Computed values

Ge<sub>2</sub>BiSbTe<sub>5</sub> (R3m, rhombohedral) by rVV10 -> bulk modulus B<sub>0</sub> 31 GPa
AlBiO3 (C2/m) by HSE06 -> theoretical band-gap energy 3.61 eV
intermetallic FePd<sub>2</sub>Cu (P4/mmm, tetragonal), +1.5% uniaxial strain along [001], other dimensions held by PBEsol+DMFT -> largest long-lived d-shell local moment in the paramagnetic state 2.891 Bohr magnetons, max. d-shell μ<sub>inst</sub> 3.012 Bohr magnetons
SrCaMgS<sub>3</sub> (strontium calcium magnesium sulfide) (C2/c, monoclinic) by PET-OMat-S (machine-learned potential) -> lowest q = 0 optical phonon frequency ν<sub>opt</sub> (minus sign if imaginary) -81.95 1/cm
In4AlN2As3 (R3m) by SevenNet-l3i5 (machine-learned potential) -> lowest q = 0 optical phonon frequency ν<sub>opt</sub> (minus sign if imaginary) 29.59 1/cm
NiSi2 (Fm-3m), +3.6% biaxial strain in the (111) plane by GFN1-xTB (tight binding) (remark: without LO-TO splitting) -> maximum zone-center phonon frequency (no LO-TO splitting) 207 1/cm
intermetallic LaAg<sub>4</sub> (I4/mmm, tetragonal) by MS-B86bl -> formation enthalpy -0.20 eV/atom
rhombohedral Ni<sub>3</sub>C by rMS-RPBEl -> cell volume per atom 9.7 A^3/atom
SrNi<sub>2</sub>Si<sub>2</sub>N (I4/mmm, tetragonal), +3% uniaxial strain along [100], other dimensions held by PBEsol -> near-Fermi-level density of states (DOS, window half-width ≈ 0.2 eV) 0.340 states/eV per atom, E<sub>strained</sub> − E<sub>unstrained</sub> 6.721 meV atom⁻¹, uniaxial stress (+ tensile, − compressive) 4.980 GPa
ZrNbMoN<sub>3</sub> (zirconium niobium molybdenum nitride) (P-3m1, trigonal) by PBEsol (remark: without LO-TO splitting) -> maximum zone-center phonon frequency (no LO-TO splitting) 658 1/cm
rock-salt ScSe (Fm-3m), -1% biaxial strain in the (001) plane by MACE-MPA-0 (machine-learned potential) -> E<sub>strained</sub> − E<sub>unstrained</sub> 2.616 meV atom⁻¹, mean in-plane stress σ<sub>∥</sub> (positive = tensile) -2.141 GPa
Sc<sub>4</sub>S (scandium sulfide) (R-3m, rhombohedral) by r2SCAN -> near-Fermi-level density of states (DOS, window half-width ≈ 0.2 eV) 1.237 states/eV per atom
CdZnIn<sub>4</sub>O<sub>8</sub> (cadmium zinc indium oxide) (R3m, rhombohedral), +0.8% biaxial strain in the (0001) plane by HSE06 -> a-axis length 6.499 Å, c-axis length 15.33 Å, density 6.797 g cm⁻³, average nearest-neighbor distance 2.120 Å, minimum first-shell coordination distance d<sub>min</sub> of In 2.097 Å, longest In bond length in the first coordination shell 2.226 Å
TlO (I4/mmm) by r2SCAN -> cell volume per atom 20.3 A^3/atom
delafossite AgAlO<sub>2</sub> (R-3m, rhombohedral) by r2SCAN (remark: without LO-TO splitting) -> maximum zone-center phonon frequency (no LO-TO splitting) 713 1/cm; vs experiment: highest zone-centre phonon 711 cm⁻¹ (3-layer polytype, powder, Raman)
calcite-type InBO<sub>3</sub> by PBEsol -> formation enthalpy -2.13 eV/atom
intermetallic Zr<sub>6</sub>NiIn<sub>2</sub> (P-62m, hexagonal) by r2SCAN -> cell volume per atom 21.6 A^3/atom
Cd<sub>2</sub>HgZnTe<sub>4</sub> (cadmium mercury zinc telluride) (Pmm2, orthorhombic) by r2SCAN+rVV10 -> formation enthalpy -0.42 eV/atom
intermetallic Cs<sub>4</sub>BaSr<sub>3</sub>Bi<sub>4</sub> (I-42m, tetragonal) by PBEsol -> electron effective mass 0.17 m₀
MgInAlTe<sub>4</sub> (magnesium indium aluminum telluride) (I-4, tetragonal) by PBEsol+D3 -> formation enthalpy -0.49 eV/atom
cubic Zr<sub>2</sub>C (Fd-3m, cubic) by PBEsol -> near-Fermi-level density of states (DOS, window half-width ≈ 0.4 eV) 0.462 states/eV per atom
Mg<sub>2</sub>Cd<sub>2</sub>Te<sub>3</sub>S (Cm, monoclinic) by HSE06 -> theoretical band-gap energy 1.97 eV
In<sub>4</sub>P<sub>3</sub>Te (Pm-3m, cubic) by PET-OMAD-S (machine-learned potential) -> Debye temperature from elastic constants 278.9 K
YScSb (P4/nmm) by r2SCAN -> theoretical band-gap energy 0.00 eV
YHgO<sub>6</sub>I (P312, trigonal) by r2SCAN+D3(BJ) -> formation enthalpy -1.37 eV/atom
Zr2SiAsTe2 (P-4m2), +2.25% biaxial strain in the (001) plane by rVV10 -> cell volume per atom 24.5 A^3/atom
FeNi<sub>2</sub>Te<sub>4</sub> (iron nickel telluride) (C2/m, monoclinic), at 10 GPa by LDA -> cell volume per atom 17.7 A^3/atom
InGaSb (indium gallium antimonide) (P6<sub>3</sub>/mmc, hexagonal) by SevenNet-l3i5 (machine-learned potential) -> C44 3.01 GPa, highest Γ-point phonon frequency of the simulation cell 95.22 1/cm, ν (Hill average) 0.469, aggregate compressional wave velocity V<sub>P</sub> 2.603 km/s, v<sub>t</sub> (polycrystal) 0.634 km/s, Debye temperature from elastic constants 72.77 K
InPS<sub>3</sub>Se (P1, triclinic) by GW (G0W0 from HSE06) -> theoretical band-gap energy 3.73 eV
NaLaLi<sub>2</sub>Cl<sub>6</sub> (sodium lanthanum lithium chloride) (R3, rhombohedral) by r2SCAN -> static dielectric constant ε<sub>0</sub> 9.1
Ga<sub>4</sub>P<sub>3</sub>Bi (P-43m, cubic) by vdW-DF3-opt2 -> cell volume per atom 23.1 A^3/atom
Ta<sub>6</sub>CN<sub>5</sub> (Amm2, orthorhombic) by N12 -> cell volume per atom 11.2 A^3/atom